Calculated properties

Task: estimate the r²SCAN result for trigonal ScGe2SbTe5 in P3m1.
Answer: reciprocal of the direction-averaged inverse hole effective mass 0.083 m_0

Task: estimate the HSEsol result for trigonal AlGaN2 in P3m1.
Answer: calculated E_gap 4.18 eV

Q: What does optB88-vdW give for trigonal GeSiCSn in P3m1?
A: The average DOS within approximately ±0.2 eV of the Fermi level is 0.043 states/eV per atom.

Task: estimate the GGA-PBE result for orthorhombic ZnSnCTe in I2_12_12_1 (+2% biaxial strain in the (001) plane).
Answer: longest Sn bond length in the first coordination shell 2.249 Å and perpendicular strain ε⊥ along the (001) normal -1.651 %

Q: What does GGA-PBEsol give for cubic FeCoTi4O8 in F-43m (remark: doubtful)?
A: The net magnetic moment μ is 0.24 μ_B/atom.

Task: estimate the PET-OMat-S (machine-learned potential) result for tetragonal MnCo4Ni3 in P-4m2.
Answer: G_VRH 88.47 GPa, modulus of elasticity (Hill average) 226.0 GPa, elastic constant C11 239.2 GPa, elastic constant C12 128.8 GPa, elastic constant C13 139.1 GPa and elastic constant C33 230.1 GPa

Q: What does HSE06@PBE give for monoclinic AlGaS3 in C2/m?
A: The calculated E_gap is 1.80 eV.

Q: What does GW (G0W0 from PBE) give for α-tungsten trioxide in P4/nmm (+2% uniaxial strain along [110])?
A: The calculated direct gap Eg,dir is 1.062 eV.
Experimentally, unstrained WO3 (P21/c) has a smallest direct gap of 3.5 eV (direct optical gap, photoelectrochemical).

Task: estimate the PET-OMAD-S+D3(BJ) (machine-learned potential) result for monoclinic Hf3TiS8 in P2/m.
Answer: atomic volume 19.4 Å³/atom

Task: estimate the HSE03 result for monoclinic manganese phosphorus trisulfide in C2/m (-4.5% uniaxial strain along [100]).
Answer: net magnetic moment μ 0.00 μ_B/atom

Task: estimate the vdW-DF-C09 result for hexagonal Mn6IrPt in P-6m2.
Answer: DOS(EF) 0.764 states/eV per atom

Task: estimate the PET-MAD-S 1.6+D3(BJ) (machine-learned potential) result for cubic aluminum antimonide in F-43m (-1.2% biaxial strain in the (001) plane) (remark: without LO-TO splitting).
Answer: ω_max(Γ) 314 cm⁻¹
Experiment gives unstrained AlSb (F-43m) a highest zone-centre phonon of 319 cm⁻¹ (infrared reststrahlen reflectivity).